## PS$_2$ (space group C2)
SCAN+rVV10 results
atomic volume: 23 Å³/atom

## In3AlP2As2 (space group R3m)
GFN1-xTB (tight binding) results
atomic volume: 25 Å³/atom

## TaW$_2$MoSi$_8$ (space group Pmmm)
r2SCAN+D3(BJ) results
atomic volume: 13 Å³/atom

## A15 V$_3$Si (space group Pm$\bar{3}$n), uniaxially strained by -0.8% along [111]
PBEsol results
atomic volume: 13 Å³/atom
lab value: unstrained V3Si (Pm-3n): volume 13.24 Å³/atom (diffraction)